Computed values

GGA-PBEsol run on ordered Hg0.5Zn0.5Se [R3m] finished: c44 = 17.76 GPa, polycrystalline Poisson's ratio ν (Hill average) = 0.346, longitudinal sound velocity v_l (polycrystalline) = 3.450 km/s, transverse acoustic velocity v_T in polycrystalline form = 1.673 km/s, θ_D^el = 190.0 K
GGA-PBEsol run on LiF, at 10 GPa finished: polycrystalline Poisson's ratio ν (Hill average) = 0.235, longitudinal sound velocity v_l (polycrystalline) = 8.445 km/s, transverse acoustic velocity v_T in polycrystalline form = 4.970 km/s, θ_D^el = 849.0 K [lab value: LiF (Fm-3m) at ambient pressure: Poisson's ratio 0.225, Debye temperature 732 K (calorimetric, low-temperature specific heat); LiF (rock salt, Fm-3m) at ambient pressure: longitudinal speed of sound 7.203 km/s (297 K, adiabatic, Hill average from single-crystal constants, resonance), transverse speed of sound 4.308 km/s (298 K, adiabatic, Hill average from single-crystal constants, ultrasonic pulse)]
PET-OMat-S (machine-learned potential) run on LiZnP [F-43m], at 4 GPa finished: mean κ_lat (T = 300 K) = 12.75 W m-1 K-1, directionally averaged lattice thermal conductivity at 300 K without isotope scattering = 13.20 W m-1 K-1
r2SCAN meta-GGA run on YSeH [P-6m2], +2.4% uniaxial strain along [11-20], other dimensions held finished: strain energy = 4.946 meV/atom, σ_uniaxial (tensile > 0) = 3.951 GPa
GGA-PBEsol run on ScInN2 [P3m1], +2.4% biaxial strain in the (0001) plane finished: strain perpendicular to the (0001) plane = -4.072 %
GGA-PBEsol run on LaRu2Si2 [I4/mmm] finished: average DOS within approximately ±0.2 eV of the Fermi level = 0.436 states/eV per atom, polarization-averaged intraband plasma energy = 4.310 eV, basal-plane Drude plasma energy ħω_p = 3.429 eV, c-axis Drude plasma frequency = 5.676 eV, direction-averaged ρλ = 15.37 10⁻¹⁶ Ω m², ρλ perpendicular to the c-axis = 23.52 10⁻¹⁶ Ω m²
DFT-LDA run on Hf2TiC3 [P-3m1] finished: volume = 11.2 Å³/atom
PET-OMAD-S (machine-learned potential) run on ScPt [R-3m] finished: G_VRH = 40.80 GPa, polycrystalline Young's modulus (Hill) = 111.3 GPa, c11 = 168.4 GPa, c12 = 121.6 GPa, c44 = 59.25 GPa, maximum zone-centre phonon frequency ω_max of the modelled cell = 229.9 cm⁻¹
r2SCAN meta-GGA run on Na [P63/mmc] finished: e-ph resistivity at 300 K (I ∥ ab) = 2.829 micro-ohm cm, c-axis electron-phonon resistivity at 300 K = 3.142 micro-ohm cm, electron-phonon interaction constant lambda = 0.167, electronic MFP λ_e (T = 300 K) = 48.85 nm [lab value: Na (Im-3m): resistivity 4.2 μΩ cm (DC), resistivity 4.2 μΩ cm (273 K, printed as conductivity), electron–phonon coupling constant 0.16 (recommended thermodynamic lambda)]
rSCAN run on ordered Rb0.5K0.5F [P4/mmm] finished: volume = 20.4 Å³/atom
GGA-PBEsol run on B2PSb [R3m], +2% biaxial strain in the (0001) plane finished: bulk modulus B_0 = 112 GPa
GGA-PBEsol run on Li2Sn [P63/mmc], on the lattice of Ti2Sn finished: mean distance to the closest neighbouring atom = 2.734 Å, mean distance between the Li site and its first-shell neighbors = 2.964 Å
WC run on Os [P63/mmc] finished: ρ_0 × λ (∥ c) = 4.316 10⁻¹⁶ Ω m²
SCAN run on Ba2SeO [P4/mmm] finished: electron effective mass m* = 0.39 m_0
PBE0@PBE run on KF [Fm-3m], -1% biaxial strain in the (001) plane finished: calculated minimum vertical band gap = 9.247 eV [lab value: unstrained KF (rocksalt, Fm-3m): band gap 10.7 eV]
PBE0 run on Sc2AlN3 [P-3m1], +3% biaxial strain in the (10-10) plane finished: calculated minimum vertical band gap = 3.634 eV
GGA-PBEsol run on ordered Mg0.5Zn0.5O [R-3m] finished: lattice parameter along the a axis = 3.007 Å, lattice constant c = 14.62 Å, density = 5.295 g/cm³, mean distance to the closest neighbouring atom = 2.111 Å
WC run on Mg2Si [Fm-3m], -2.25% biaxial strain in the (001) plane, other dimensions held finished: calculated band gap = 0.00 eV [lab value: unstrained Mg2Si (antifluorite, Fm-3m): band gap 0.77 eV (0 K)]
DFT-LDA run on rock-salt CsCl [Fm-3m] finished: polycrystalline Poisson's ratio ν (Hill average) = 0.330, longitudinal sound velocity v_l (polycrystalline) = 2.836 km/s, transverse acoustic velocity v_T in polycrystalline form = 1.428 km/s, θ_D^el = 141.8 K [lab value: CsCl (CsCl structure, Pm-3m): longitudinal speed of sound 2.839 km/s (polycrystal, derived from elastic constants and density, VRH average), transverse speed of sound 1.585 km/s (polycrystal, derived from elastic constants and density, VRH average); CsCl (Pm-3m): Poisson's ratio 0.266 (298 K, adiabatic, Hill average of single-crystal elastic constants, ultrasonic), Debye temperature 175 K (from measurements near half the Debye temperature)]
PET-MAD-S 1.6 (machine-learned potential) run on TiRuAgCu [I-4m2] (remark: without LO-TO splitting) finished: highest-frequency Γ mode without LO–TO splitting = 236 cm⁻¹
PET-OMAD-S (machine-learned potential) run on TaAs [Fdd2] finished: G_VRH = 91.50 GPa, polycrystalline Young's modulus (Hill) = 234.5 GPa, c11 = 288.5 GPa, c12 = 156.4 GPa, c13 = 127.0 GPa, c33 = 231.9 GPa
GGA-PBEsol run on RuRh [P-3m1] finished: lowest zone-center optical phonon frequency (negative if imaginary) = 116.5 cm⁻¹, e-ph resistivity at 300 K (I ∥ ab) = 7.822 micro-ohm cm, c-axis electron-phonon resistivity at 300 K = 11.60 micro-ohm cm, electron-phonon interaction constant lambda = 0.445, electronic MFP λ_e (T = 300 K) = 6.731 nm
GGA-PBEsol run on cubic ReO3, at 15 GPa finished: average DOS within approximately ±0.2 eV of the Fermi level = 0.201 states/eV per atom, mean carrier speed at the Fermi energy = 9.280 10⁵ m/s, G_VRH = 139.5 GPa, polycrystalline Young's modulus (Hill) = 366.2 GPa, c11 = 819.5 GPa, c12 = 79.04 GPa [lab value: ReO3 (ReO3 type, Pm-3m) at ambient pressure: C11 570 GPa (single crystal, 303 K, free vibration resonance), C12 7 GPa (single crystal, 303 K, free vibration resonance); ReO3 (cubic, Pm-3m) at ambient pressure: shear modulus 125.76 GPa (293 K, Hill average from single-crystal elastic constants, resonance)]
HSE06 hybrid DFT run on wurtzite CdTe (remark: doubtful: differences from other cells or methods may come from unequal k-meshes, smearings or other settings) finished: calculated band gap = 1.59 eV [lab value: CdTe (wurtzite, P63mc): band gap 1.53 eV (nanostructure, micro-photoluminescence)]
GGA-PBEsol run on TiSi2C3 [P3m1] finished: lattice parameter along the a axis = 3.143 Å, lattice constant c = 7.862 Å, density = 3.457 g/cm³, mean distance to the closest neighbouring atom = 1.913 Å, minimum first-shell coordination distance d_min of Ti = 1.983 Å, longest center-to-vertex distance in the Ti coordination polyhedron = 2.070 Å
HSEsol run on Ba2Si [Pnma] (remark: doubtful: the step to a band edge, which was taken from another method's bands, may not hold here) finished: calculated band gap = 0.00 eV
PET-OMAD-S (machine-learned potential) run on AgAl3 [P4/mmm] finished: G_VRH = 34.82 GPa, polycrystalline Young's modulus (Hill) = 92.55 GPa, c11 = 140.6 GPa, c12 = 73.78 GPa, c13 = 56.08 GPa, c33 = 158.6 GPa
GGA-PBEsol run on LaZn [Pm-3m] finished: average DOS within approximately ±0.2 eV of the Fermi level = 1.008 states/eV per atom, mean carrier speed at the Fermi energy = 4.278 10⁵ m/s, G_VRH = 26.93 GPa, polycrystalline Young's modulus (Hill) = 69.15 GPa, c11 = 73.71 GPa, c12 = 43.17 GPa
GGA-PBE run on AuIn2Sn [P-6m2], on the lattice of AuAg2Sn finished: calculated band gap = 0.00 eV
HSEsol run on half-Heusler ZrCoAs finished: calculated band gap = 1.87 eV
GGA-PBEsol run on InP, +1.2% uniaxial strain along [110] finished: harmonic mean of the directional hole effective masses = 0.106 m_0, G_VRH = 32.26 GPa, polycrystalline Young's modulus (Hill) = 83.12 GPa, strain energy = 0.912 meV/atom, σ_uniaxial (tensile > 0) = 0.986 GPa [lab value: unstrained InP (F-43m): hole mass 0.56 m_e (300 K), shear modulus 33 GPa; unstrained InP (zincblende, F-43m): Young's modulus 92 GPa (single crystal, 300 K, any direction within (111) plane, derived from measured elastic constants, ultrasound velocity)]
GGA-PBE run on defect chalcopyrite CdAl2S4 [I-4] finished: volume = 23.3 Å³/atom [lab value: volume 22.82 Å³/atom (diffraction)]